DFT results

Crystal	Symmetry	System	Functional	Remark	Result	experiment
GdAl2	Fd-3m	-	vdW-DF-cx	-	B0 80 GPa	bulk modulus 80 GPa
β-Ti3Au	Pm-3n	-	r²SCAN+rVV10	-	E_form -0.39 eV atom⁻¹	-
hauerite (MnS2)	-	-	optB86b-vdW	-	magnetic moment per atom 0.33 Bohr magnetons per atom	-
CsH2PO4	P21/m	-	r²SCAN+rVV10	-	elastic stiffness c33 43.5 GPa; elastic stiffness c44 10.0 GPa; elastic stiffness c66 11.7 GPa	-
RbBi2	Fd-3m	-	r²SCAN+rVV10	-	unit-cell parameter a 9.554 angstrom	a = 9.586 Å (cubic MgCu2-type Laves phase, time-of-flight neutron powder diffraction)
γ-Si3N4	Fd-3m	on the r2SCAN structure	QSGW	-	computed minimum direct band gap 6.39 eV	band gap 4.85 eV (powder, soft X-ray emission and absorption)
CoB	Pnma	-	HSE06	-	spin moment of cobalt 0.00 μ_B	-
PbBrF	P4/nmm	-	B3LYP	it relaxed far from the starting structure	V/N 37.1 Å³/atom	volume 22.10 Å³/atom (diffraction)
AgAlTe2	I-42d	-	LDA	-	E_form -0.29 eV atom⁻¹	-
Sb2O5	C2/c	-	revPBE	-	E_form -1.02 eV atom⁻¹	formation enthalpy -232 kcal/mol (298 K)
Rb2In2(Te4O10)(TeO3)2	P-1	using the r²SCAN-relaxed structure	HSE06 with spin-orbit coupling	-	computed minimum direct band gap 4.37 eV	-
La3Ni	Pnma	-	PBEsol	-	unit-cell parameter a 7.005 angstrom; lattice parameter b 9.992 angstrom; unit cell dimension c 6.450 angstrom	-